First-principles data

Formula & Space group & Case & Functional & Remark & Calculated smallest direct gap [eV] & experiment \\
\hline
ZrSi$_{7}$C$_{8}$ & P3m1, No. 156 & - & HSE06@PBE & - & 1.846 & - \\
SnGe$_{7}$Si$_{4}$ & Cm, No. 8 & - & DFT (LDA) & doubtful: the gap is so narrow that the bands may be crossed or inverted & 0.103 & - \\
PbLaScO$_{4}$ & I4mm, No. 107 & - & hybrid DFT (HSE06) & - & 2.988 & - \\
Na3SbSeS3 & R3m & -2.25% biaxial strain in the (0001) plane & GW (G0W0@PBE) & - & 3.192 & - \\
Ge$_{3}$N$_{4}$ & P31c, No. 159 & -2% biaxial strain in the (0001) plane & DFT (LDA) & - & 2.861 & - \\
BiSbTe3 & - & sheet, +0.75% uniaxial strain in its plane, at right angles to a shortest lattice vector & PBE+D4 & - & 1.001 & - \\
Al$_{3}$SbAs$_{2}$ & P3m1, No. 156 & - & B3PW91 & - & 1.740 & - \\
InGa$_{3}$O$_{6}$ & Cm, No. 8 & at 6 GPa & DFT (LDA) & - & 1.980 & In0.5Ga1.5O3 (alloy, monoclinic beta-Ga2O3 type (dominant), C2/m): band gap 4.55 eV (film) \\
wurtzite AlP & P63mc & +2% uniaxial strain along [1-100] & GW (G0W0@PBE) & - & 3.035 & unstrained AlP (phase not stated): smallest direct gap 3.62 eV (77 K) \\
Sn3SSe5 & - & sheet, +1% biaxial strain in its plane & DFT (r2SCAN) & - & 1.180 & - \\
Ba$_{2}$ZrSnO$_{6}$ & Fm-3m, No. 225 & on the lattice of Sr2ZrSnO6 & DFT-PBEsol & - & 4.659 & unstrained BaZr0.5Sn0.5O3 (alloy, Pm-3m): band gap 4.2 eV (UV-vis diffuse reflectance at room temperature) \\
TiO$_{2}$ & P3$_{2}$21, No. 154 & - & HSE03 & - & 4.803 & TiO2 (anatase, I41/amd): smallest direct gap 3.5 eV \\